Calculations on niobium diarsenide (NbAs2) (C2/m) (uniaxially strained by -0.5% along [100]) with PET-OMat-S+D3(BJ) (machine-learned potential) yield an average volume per atom of 17.7 Å³/atom. As measured, unstrained NbAs2 (C2/m) has a volume of 18.01 Å³/atom (295 K, diffraction).
Calculations on Li2ScInI6 (Fm-3m) with GGA-PBE yield an average volume per atom of 46.4 Å³/atom.
Calculations on Ag11CuSn4 (Pmm2) ((001) biaxial strain, ε = +1.2%) with GGA-PBE yield an average volume per atom of 19.2 Å³/atom.
Calculations on NiAl2In (P2/m) ((001) biaxial strain, ε = +1.2%) with GGA-PBE yield an average volume per atom of 17.2 Å³/atom.
With LAK, we obtain for TaNbSb2 (Imm2) an average volume per atom of 22.0 Å³/atom.
Calculations on PbSi3Ge4 (P3m1) with GFN1-xTB (tight binding) yield an average volume per atom of 25.1 Å³/atom.
Calculations on NbSe2F (Amm2) with GGA-PBE yield an average volume per atom of 27.5 Å³/atom.
Calculations on VSTe (R3m) (under an applied pressure of 2 GPa) with LDA (remark: doubtful) yield an average volume per atom of 18.9 Å³/atom.
With r²SCAN, we obtain for body-centered cubic zirconium an average volume per atom of 22.9 Å³/atom. When it is measured, the volume is 23.72 Å³/atom (diffraction).
Calculations on Hf3V2N5 (R-3m) (uniaxially strained by +1% along [0001]) with GGA-PBE yield an average volume per atom of 10.6 Å³/atom.
Calculations on Y3Sc2GaN6 (P2/m) with r²SCAN yield an average volume per atom of 13.0 Å³/atom.
Calculations on Hf3Ni2Si3 (Cmcm) ((001) biaxial strain, ε = +2%) with r²SCAN yield an average volume per atom of 15.4 Å³/atom. In the lab, unstrained Hf3Ni2Si3 (Cmcm) shows a volume of 15.35 Å³/atom (diffraction).
With GGA-PBE, we obtain for BiAlO3 (R-3) an average volume per atom of 16.0 Å³/atom.
Calculations on BaCuF4 (Cmc21) with GGA-PBEsol yield an average volume per atom of 14.0 Å³/atom. Experiment gives it a volume of 14.46 Å³/atom (diffraction).
With rVV10, we obtain for TaNbP2 (Imm2) an average volume per atom of 16.3 Å³/atom.
Calculations on Zn3SSe2 (Cmcm) with MACE-MPA-0 (machine-learned potential) yield an average volume per atom of 30.1 Å³/atom.
Calculations on Ca2F3Cl (R3m) (under an applied pressure of 6 GPa) with PET-MAD-S 1.6 (machine-learned potential) yield an average volume per atom of 15.4 Å³/atom.
With GGA-PBE, we obtain for hcp Ru (P63/mmc) an average volume per atom of 13.8 Å³/atom. Experiment gives it a volume of 13.57 Å³/atom (diffraction).
With GGA-PBEsol, we obtain for SbS2 (C2/c) an average volume per atom of 23.2 Å³/atom.
With PBE+D4, we obtain for aluminium arsenide (AlAs) (under an applied pressure of 4 GPa) an average volume per atom of 21.7 Å³/atom. As measured, AlAs (F-43m) at ambient pressure has a volume of 22.67 Å³/atom (diffraction).
With rigid-ion Morse (force field), we obtain for MgZnO2 (R-3m) (uniaxially strained by +2.4% along [0001]) an average volume per atom of 9.4 Å³/atom.
With GFN1-xTB (tight binding), we obtain for GeSi5 (C2/m) an average volume per atom of 22.4 Å³/atom.
Calculations on NiZn5O6 (P3m1) ((0001) biaxial strain, ε = -1%) with GGA-PBEsol yield an average volume per atom of 11.6 Å³/atom.
Calculations on h-boron nitride (uniaxially strained by +2.4% along [11-20]) with GFN1-xTB (tight binding) yield an average volume per atom of 9.3 Å³/atom. In the lab, unstrained BN (P63/mmc) shows a volume of 9.04 Å³/atom (diffraction).